DFT results

At the r²SCAN+rVV10 level, tin-119 Mössbauer spectra of Cs₂SnIBrCl₂ [#107] shows an isomer shift against CaSnO3 or SnO2 (Sn) of 4.17 mm/s, a quadrupole splitting (Sn) of 0.34 mm/s, a field gradient Vzz (Sn) of -4.09 ×10²¹ V/m² and a field gradient's asymmetry (Sn) of 0.00.
According to r2SCAN, YSc₂Au₃ [#123] (remark: metallic, and in good metals electrons carry most of the heat) has a bulk over shear modulus of 2.88, a longitudinal sound speed of 3.91 km/s, a transverse sound speed of 1.91 km/s, a mean sound speed of 2.14 km/s, a Debye temperature of 233 K and a minimum lattice thermal conductivity of 0.57 W/(m K).
At the r2SCAN level, RhIrGe₄ [#15] (remark: metallic, and in good metals electrons carry most of the heat) shows a bulk over shear modulus of 7.20, a longitudinal sound speed of 4.29 km/s, a transverse sound speed of 1.47 km/s, a mean sound speed of 1.67 km/s, a Debye temperature of 193 K and a minimum lattice thermal conductivity of 0.61 W/(m K).
At the r2SCAN level, Sr₂Au₅Ga₃ [#115] shows an interband ε2 (3 eV) of 7.2 and an interband ε2 (5 eV) of 6.7.
At the r²SCAN+rVV10 level, C10H8BrNO3 [P21] shows a nearest neighbours (C–H) of 1.08 Å, a nearest neighbours (C–O) of 1.23 Å, a nearest neighbours (O–N) of 1.28 Å, a nearest neighbours (C–C) of 1.35 Å, a nearest neighbours (C–N) of 1.36 Å and a nearest neighbours (C–Br) of 1.89 Å.
At the r²SCAN+rVV10 level, La₃P [#62] shows a states at the Fermi level per eV per atom of its element (La 5d) of 0.81, a states at the Fermi level per eV per atom of its element (La 4f) of 0.085 and a states at the Fermi level per eV per atom of its element (P 3p) of 0.087.
According to r2SCAN, AcGaRuO₆ [#163] has an electron mass (in the ab plane) of 3.9 m_e and an electron mass (along c) of 4.9 m_e.
At the r²SCAN+U+rVV10 level, Tl₃MoBr₂Cl₆ [#2] shows an electron density of states mass of 2.4 m_e, an effective density of conduction states at 300 K of 9.5e+19 per cm³, a distance to the next conduction band of its spin of 0.00 eV, a hole mass of 2.6 m_e, a hole density of states mass of 4.6 m_e and an effective density of valence states at 300 K of 2.5e+20 per cm³.
At the r2SCAN level, SrLa₇Cu₃ZnO₁₆ [#1] shows a bulk modulus of 133 GPa.
According to r2SCAN, Ti₂VIn [#123] has a resistivity times mean free path along worst axis of 75.5 ×10⁻¹⁶ Ω m².
According to r2SCAN, Yb₄MgPd [#216] has a formation energy of -0.38 eV/atom.
According to r2SCAN, Y4US7 [Cm] has a volume of 23.3 Å³/atom.
According to HSE06, PbO [#87] has a computed least direct gap of 2.39 eV, a computed band gap with spin-orbit coupling of 2.04 eV and a computed least direct gap with spin-orbit coupling of 2.39 eV. When PbO (P4/nmm) is measured, the smallest direct gap is 2.84 eV (300 K, optical absorption). When PbO (litharge (α, tetragonal), P4/nmm) is measured, the band gap is 1.9 eV.
According to r2SCAN, Y6MnSn2S14 [P3] has an electron density of states mass of 4.0 m_e, an effective density of conduction states at 300 K of 2e+20 per cm³, a distance to the next conduction band of its spin of 0.00 eV, a hole mass of 31 m_e, a hole density of states mass of 15 m_e and an effective density of valence states at 300 K of 1.5e+21 per cm³.
At the r2SCAN level, Ba₂Mg₁₅Zn₂ [#166] shows an absorption of a small sphere in water (400 to 700 nm) of 12 μm²/μm³ and an absorption of a small sphere in water (700 to 1350 nm) of 2.9 μm²/μm³.
At the r²SCAN+U shifted to the HSE06 gap level, La₂CoSnO₆ [#14] shows a refractive index at 589 nm (nearly perpendicular to the ab plane) of 2.09, a refractive index at 589 nm (at 9° from b) of 2.11 and a refractive index at 589 nm (at 9° from a) of 2.11.
At the r2SCAN level, La₆CN₃F₂ [#12] shows a states at the Fermi level per eV per atom of its element (La 5d) of 0.51, a states at the Fermi level per eV per atom of its element (La 4f) of 0.078, a states at the Fermi level per eV per atom of its element (C 2p) of 0.16, a states at the Fermi level per eV per atom of its element (N 2p) of 0.040 and a states at the Fermi level per eV per atom of its element (F 2p) of 0.022.
At the r2SCAN level, Ag7Ga2 [P-31m] shows a shear modulus of 23.7 GPa, a Young's modulus of 65.9 GPa, a Poisson ratio of 0.39, a density of 9.67 g/cm³, a hydrostatic bulk modulus of 98.1 GPa and a universal anisotropy index of 1.9.
According to r²SCAN+rVV10, Bi₂AsSe [#166] has a colour CIELAB (L*) of 93, a colour CIELAB (a*) of -1, a colour CIELAB (b*) of -1 and a colour CIELAB (C*) of 1.
At the HSE06 level, MnOF [#6] shows a computed gap of one spin of 3.02 eV.
At the r2SCAN level, ordered W₀.₈Mo₀.₂Cr [#123] shows a formation energy of 0.15 eV/atom.
At the r2SCAN level, SrZn(SeO₃)₂ [#14] shows a mean Bader charge (Sr) of 1.70 e, a mean Bader charge (Zn) of 1.38 e, a mean Bader charge (Se) of 2.05 e and a mean Bader charge (O) of -1.20 e.
According to r2SCAN, Sc₆Co₅Ga [#71] has a volume of 16.3 Å³/atom.
According to r²SCAN+rVV10, Rb₂Y₂PaTe₆ [#12] has a mean Bader basin volume (Rb) of 30.5 Å³, a mean Bader basin volume (Y) of 16.5 Å³, a mean Bader basin volume (Pa) of 23.3 Å³ and a mean Bader basin volume (Te) of 50.6 Å³.
At the r2SCAN level, La₂IrPd₃Ge₄ [#115] (remark: metallic, and in good metals electrons carry most of the heat) shows a bulk over shear modulus of 3.61, a longitudinal sound speed of 4.27 km/s, a transverse sound speed of 1.92 km/s, a mean sound speed of 2.16 km/s, a Debye temperature of 240 K and a minimum lattice thermal conductivity of 0.63 W/(m K).
According to r2SCAN, V₂Ni₃Ga [#65] has a wavelength (dip in reflectance) of 630 nm and a reflectance (dip in reflectance) of 54 %.
At the r²SCAN+rVV10 level, Ba4Te3S [Pmmm] shows a distance to the next valence band of 0.00 eV.
At the r2SCAN level, LaCe₂Cu₄Si₄ [#71] shows a states at the Fermi level per eV per atom of its element (La 5d) of 0.67, a states at the Fermi level per eV per atom of its element (La 4f) of 0.044, a states at the Fermi level per eV per atom of its element (Ce 5d) of 0.54, a states at the Fermi level per eV per atom of its element (Ce 4f) of 1.59, a states at the Fermi level per eV per atom of its element (Cu 3d) of 0.10 and a states at the Fermi level per eV per atom of its element (Si 3p) of 0.25.
According to r2SCAN, RbEu(SeO₄)₂ [#12] has a mean Bader charge (Rb) of 0.92 e, a mean Bader charge (Eu) of 2.24 e, a mean Bader charge (Se) of 3.00 e and a mean Bader charge (O) of -1.15 e.
At the r²SCAN+rVV10 level, AlAsS₄ [#16] shows an electrons per atom (filled shells, Al 3p) of 1.6, an electrons per atom (filled shells, As 4s) of 1.4, a band centre from the valence band top (filled shells, As 4s) of -12.54 eV, an electrons per atom (filled shells, As 4p) of 2.7, an electrons per atom (filled shells, S 3p) of 4.5 and a band centre from the valence band top (filled shells, S 3p) of -2.24 eV.
At the r2SCAN level, Ba3YbRu2O9 [P63/mmc] shows an electrons per atom (filled shells, Ba 5p) of 5.9, a band centre from the Fermi level (filled shells, Ba 5p) of -12.26 eV, an electrons per atom (filled shells, Yb 5d) of 1.3, a band centre from the Fermi level (filled shells, Yb 5d) of -3.92 eV, an electrons per atom (filled shells, Yb 4f) of 13.1 and a band centre from the Fermi level (filled shells, Yb 4f) of -1.89 eV.
At the r2SCAN level, Y₈Pd₂Cu [#12] shows a field gradient Vzz (Pd) of -10.4 ×10²¹ V/m², a field gradient's asymmetry (Pd) of 0.50, a quadrupole coupling size (Pd) of 166 MHz, a highest NQR line (Pd) of 47.7 MHz, a field gradient Vzz (Cu) of 1.26 ×10²¹ V/m² and a field gradient's asymmetry (Cu) of 0.83.